DFT results

Task: estimate the rVV10 result for rock-salt SrO (Fm-3m).
Answer: volume per atom 17.5 Å³ per atom
When SrO (Fm-3m) is measured, the volume is 17.01 Å³/atom (diffraction).

Task: estimate the GGA-PBEsol result for Hg2CuTi-type Ti2CoSi.
Answer: magnetization M 0.75 μB per atom

Task: estimate the r²SCAN result for Ta3ZrC4 (P-6m2).
Answer: room-temperature resistivity 52.5 μΩ-cm

Task: estimate the r²SCAN result for hexagonal ordered Mg0.5Zn1.5Pd (P6/mmm, No. 191).
Answer: min. optical phonon freq. at Γ (imag. as negative) 40.32 1/cm

Task: estimate the OFR2 result for orthorhombic Ta3Ru (Immm, No. 71).
Answer: density of states within about 0.2 eV of the Fermi energy 0.532 states/eV per atom and ⟨vF⟩ 5.042 10⁵ m/s

Q: What does HSE give for MgPt2Ga (P4/mmm)?
A: The theoretical band gap Eg is 0.00 eV.

Q: What does TM give for Sc2Sb2S3Te3 (R-3m)?
A: The density of states within about 0.2 eV of the Fermi energy is 0.409 states/eV per atom.

Q: What does GGA-PBEsol give for rhombohedral Hf2CSn (R-3m, No. 166)?
A: The room-temperature resistivity is 21.6 μΩ-cm.

Q: What does r²SCAN give for Ba2SrLaO4 (C2/m)?
A: The volume per atom is 18.9 Å³ per atom.

Task: estimate the GGA-PBEsol result for ZrAgGa2 (P4/mmm) (+3% biaxial strain in the (001) plane) (remark: doubtful).
Answer: energy relative to the unstrained structure 15.09 meV/atom

Q: What does OFR2 give for Ta8Ge3C (P422)?
A: The density of states within about 0.4 eV of the Fermi energy is 0.502 states/eV per atom.

Q: What does GGA-PBEsol give for rock-salt ZrN (Fm-3m) (-3% biaxial strain in the (111) plane)?
A: The density of states within about 0.2 eV of the Fermi energy is 0.307 states/eV per atom, the ⟨vF⟩ is 10.18 10⁵ m/s, the free-carrier plasma energy averaged over all directions is 8.789 eV, the free-carrier plasma energy in the ab plane is 8.859 eV, the free-carrier plasma energy in the c direction is 8.648 eV and the product of resistivity and electron mean free path, averaged over directions is 6.863 10⁻¹⁶ Ω m².
In the lab, ZrN (Fm-3m) shows a plasma energy of 7.35 eV (film, 295 K, Drude-Lorentz fit to published optical spectra) and a plasma energy of 8.07 eV (film, 295 K, Drude-Lorentz fit to published optical spectra).

Task: estimate the vdW-DF-C09 result for tetragonal LaIrAl3 (I4mm, No. 107).
Answer: ΔEf -0.66 eV atom⁻¹

Q: What does optB88-vdW give for RhPt2Sn (P4/mmm) (+2.4% uniaxial strain along [110], other dimensions held)?
A: The density of states within about 0.2 eV of the Fermi energy is 0.687 states/eV per atom and the ⟨vF⟩ is 2.810 10⁵ m/s.

Task: estimate the HSEsol result for SrO2 (Cmcm).
Answer: theoretical band gap Eg 4.36 eV

Q: What does HSE give for monoclinic SrZrP2O8 (C2/m, No. 12)?
A: The Debye temperature from elastic wave velocities is 461.6 K.

Task: estimate the HISS result for rhombohedral MgScSe2 (R-3m, No. 166) (remark: without LO-TO splitting).
Answer: highest optical phonon frequency at Γ 271 1/cm

Task: estimate the optB88-vdW result for LiBiS (P21/m).
Answer: ΔEf -0.84 eV atom⁻¹

Q: What does TASK give for orthorhombic SrO3 (Aea2, No. 41)?
A: The average electron effective mass is 1.64 m0.

Task: estimate the MS-PBEl result for BeGePAs (Cc).
Answer: ΔEf -0.28 eV atom⁻¹

Task: estimate the PET-MAD-S 1.6+D3(BJ) (machine-learned potential) result for Sc3Al2GaN6 (P3m1).
Answer: bulk modulus 166 GPa

Q: What does PBEsol on HSE06 bands + spin-orbit coupling give for monoclinic GaAl3N2P2 (Pm, No. 6)?
A: The one-third of the trace of the electron mobility tensor at 300 K is 894.9 cm²/(V s), the μn (∥ stress, 300 K) is 869.2 cm²/(V s), the μn (⊥ stress, avg., 300 K) is 907.8 cm²/(V s), the hole mobility μh at 300 K (averaged over directions) is 123.0 cm²/(V s), the hole mobility along the stress direction at 300 K is 9.930 cm²/(V s) and the average μh normal to the stress axis at 300 K is 179.6 cm²/(V s).

Q: What does MACE-MPA-0 (machine-learned potential) give for orthorhombic CaAg4P2 (Cmmm, No. 65)?
A: The min. optical phonon freq. at Γ (imag. as negative) is 65.53 1/cm.

Task: estimate the optB88-vdW result for tetragonal zircon BiVO4 (I4_1/amd, No. 141).
Answer: ΔEf -2.20 eV atom⁻¹